Computed values

As measured, CaAl2 (Fd-3m) has a volume of 21.49 Å³/atom (diffraction). At the AM05 level, C15 CaAl₂ shows an atomic volume of 20.8 Å3/atom.